## IrF4 (Fdd2), +1% biaxial strain in the (100) plane, other dimensions held
HSE06 results
theoretical Eg: 1.78 eV

## PBr2 (P-1)
vdW-DF-C09 results
effective mass of electrons: 0.92 m0

## Hf3NbC2Si2 (#156)
PBEsol results
volume per atom: 14.8 Å^3/atom

## NbPt3 (#59)
rSCAN results
near-Fermi-level density of states (DOS, window half-width ≈ 0.2 eV): 0.562 states/eV per atom

## Fe2Co (#164), (0001) biaxial strain, ε = +2.4%
PBEsol+SOC results
magnetization M: 2.30 μB per atom

## SnS2O8 (#12), under 3 GPa
r²SCAN+rVV10 results
remark: doubtful
directional harmonic mean hole mass ⟨1/mh*⟩⁻¹: 4.022 m0

## TiPt2Si6 (#164)
LAK results
remark: doubtful: it includes the strain energy of another functional's geometry
E_form: -0.25 eV/atom

## Rh2Pd2SbAs (#99), -1% uniaxial strain parallel to [110]
r2SCAN results
volume per atom: 16.5 Å^3/atom

## LaZnGe (#194), lattice fixed to that of CaZnGe
optB88-vdW results
near-Fermi-level density of states (DOS, window half-width ≈ 0.2 eV): 0.875 states/eV per atom

## Ta8CoPd3 (#123)
PBEsol results
near-Fermi-level density of states (DOS, window half-width ≈ 0.4 eV): 0.847 states/eV per atom

## Mo10Si6C (P-31m)
PBEsol results
near-Fermi-level density of states (DOS, window half-width ≈ 0.4 eV): 0.780 states/eV per atom

## MgTaRuCu (#216)
optB86b-vdW results
theoretical Eg: 0.00 eV

## ZnGa2SeTe3 (#1), P1 ordering, 42% unlike pairs
r2SCAN results
volume per atom: 29.1 Å^3/atom

## α-PbO2-type SnO2 (Pbcn)
revPBE0 results
theoretical smallest valence-to-conduction band gap at the same k-point: 3.960 eV
observed: SnO2 (Pbcn): band gap = 3.74 eV (film, optical transmission)

## Sc5Ru4In (#123)
r²SCAN+SOC results
volume per atom: 17.5 Å^3/atom

## LaTiNi2Ge2 (#164)
SevenNet-l3i5 (machine-learned potential) results
E_form: -0.79 eV/atom